{"formula": "FeCo2F9", "sg": "P1", "xc": "r²SCAN", "magnetic moment [μB per atom]": 0.00}
{"formula": "NbWSe3Te", "sg": "P3m1", "case": "(0001) biaxial strain, ε∥ = +3%, ε⊥ = 0", "xc": "PBE+D3(BJ)", "DOS within ~0.2 eV of EF [states/eV per atom]": 0.553, "strain energy per atom [meV atom⁻¹]": 20.60, "average in-plane normal stress (+ tensile, − compressive) [GPa]": 5.156}
{"formula": "wurtzite ZnSe", "sg": "P63mc", "case": "-1% (0001) biaxial strain", "xc": "HSE06@PBE", "calculated VBM–CBM gap [eV]": 2.17, "experimental value": "unstrained ZnSe (wurtzite, P63mc): band gap = 2.8 eV (0 K, direct)"}
{"formula": "Rh", "xc": "GGA-PBE", "DOS within ~0.2 eV of EF [states/eV per atom]": 1.383, "average Fermi velocity [10⁵ m/s]": 5.807, "G_Hill [GPa]": 148.3, "Young's modulus (Voigt–Reuss–Hill average) [GPa]": 372.1, "single-crystal elastic constant C11 [GPa]": 401.8, "single-crystal elastic constant C12 [GPa]": 178.2, "experimental value": "shear modulus = 153 GPa, Young's modulus = 370 GPa, C11 = 413 GPa (fcc, 300 K), C12 = 194 GPa (fcc, 300 K)"}
{"formula": "TiSiO4", "sg": "Pmma", "case": "+1.5% (001) biaxial strain", "xc": "rigid-ion Morse (force field)", "cell volume per atom [A^3/atom]": 20.2}
{"formula": "Sn2GeSi", "sg": "Pmm2", "case": "-2% (001) biaxial strain", "xc": "LDA", "wavenumber of the lowest-lying optical phonon at the Brillouin zone centre (negative if imaginary) [cm-1]": 44.74}
{"formula": "SnGeSe2", "sg": "Pmc21", "xc": "rev-vdW-DF2", "mh* (harmonic average over directions) [m_0]": 0.391}
{"formula": "InScSe3", "sg": "P63/mmc", "xc": "MACE-MPA-0 (machine-learned potential)", "G_Hill [GPa]": 12.11, "Young's modulus (Voigt–Reuss–Hill average) [GPa]": 33.79, "single-crystal elastic constant C11 [GPa]": 76.18, "single-crystal elastic constant C12 [GPa]": 68.81, "single-crystal elastic constant C13 [GPa]": 24.62, "single-crystal elastic constant C33 [GPa]": 95.47}
{"formula": "TiNbCo4Al2", "sg": "P-4m2", "case": "+1% biaxial strain in the (001) plane", "xc": "PET-OMat-S (machine-learned potential)", "cell volume per atom [A^3/atom]": 13.1}
{"formula": "MnGe2", "sg": "I4/mcm", "xc": "GGA-PBE", "DOS within ~0.2 eV of EF [states/eV per atom]": 0.557, "spin polarization P close to the Fermi level [%]": -13.22, "largest single-site spin moment (m_max) [μ_B]": 1.725}
{"formula": "SnGe2", "sg": "P3m1", "xc": "r²SCAN", "heat of formation [eV per atom]": 0.08}
{"formula": "B1 InN", "case": "-2.25% (001) biaxial strain", "xc": "GGA-PBEsol", "strain energy per atom [meV atom⁻¹]": 13.90, "average in-plane normal stress (+ tensile, − compressive) [GPa]": -8.062}
{"formula": "CoCuAl3", "sg": "I4mm", "case": "+2% (001) biaxial strain", "xc": "GGA-PBEsol", "a-axis length [angstrom]": 2.896, "unit cell dimension c [angstrom]": 15.54, "ρ [g/cm³]": 5.186, "mean nearest-neighbor separation [angstrom]": 2.496, "shortest Co–neighbor distance in the first coordination shell [angstrom]": 2.449, "longest Co bond length in the first coordination shell [angstrom]": 2.471}
{"formula": "PdNiIn", "sg": "P4/nmm", "xc": "SevenNet-0 (machine-learned potential)", "remark": "without LO-TO splitting", "maximum zone-center phonon frequency (no LO-TO splitting) [cm-1]": 221}
{"formula": "HfSiC2", "sg": "P3m1", "case": "-1.5% (11-20) biaxial strain", "xc": "GGA-PBE", "wavenumber of the lowest-lying optical phonon at the Brillouin zone centre (negative if imaginary) [cm-1]": 25.62}
{"formula": "PbO", "sg": "Pmn21", "case": "-1.6% (010) biaxial strain", "xc": "LDA", "remark": "doubtful; without LO-TO splitting", "maximum zone-center phonon frequency (no LO-TO splitting) [cm-1]": 417}
{"formula": "L12 NaPb3", "xc": "GGA-PBEsol", "wavenumber of the lowest-lying optical phonon at the Brillouin zone centre (negative if imaginary) [cm-1]": 51.77}
{"formula": "MnFePd3Ni3", "sg": "P-4m2", "xc": "GGA-PBE", "DOS within ~0.2 eV of EF [states/eV per atom]": 0.659, "spin polarization P close to the Fermi level [%]": -39.72, "largest single-site spin moment (m_max) [μ_B]": 3.705}
{"formula": "willemite-II Si3N4", "sg": "I-43d", "xc": "GGA-PBEsol", "cell volume per atom [A^3/atom]": 9.6, "experimental value": "Si3N4 (P63/m): volume = 10.39 Å³/atom (150 K, diffraction)"}
{"formula": "KFe2S6", "sg": "Fd-3m", "case": "at 8 GPa", "xc": "RPBE", "remark": "not the ground state", "magnetic moment [μB per atom]": 0.30}
{"formula": "InAlN2", "sg": "P3m1", "case": "uniaxial strain ε = -1.5% along [0001]", "xc": "GGA-PBEsol", "strain energy per atom [meV atom⁻¹]": 2.694, "tension-positive uniaxial stress [GPa]": -4.157}
{"formula": "BaPbNb2O6", "sg": "P4/mmm", "xc": "GGA-PBEsol", "a-axis length [angstrom]": 4.054, "unit cell dimension c [angstrom]": 8.121, "ρ [g/cm³]": 7.795, "mean nearest-neighbor separation [angstrom]": 2.195}
{"formula": "dhcp Pd", "case": "(0001) biaxial strain, ε∥ = +3%, ε⊥ = 0", "xc": "MEAM (force field)", "remark": "without LO-TO splitting", "maximum zone-center phonon frequency (no LO-TO splitting) [cm-1]": 166}
{"formula": "Li2TaSbO6", "sg": "R3", "xc": "LDA", "heat of formation [eV per atom]": -2.56}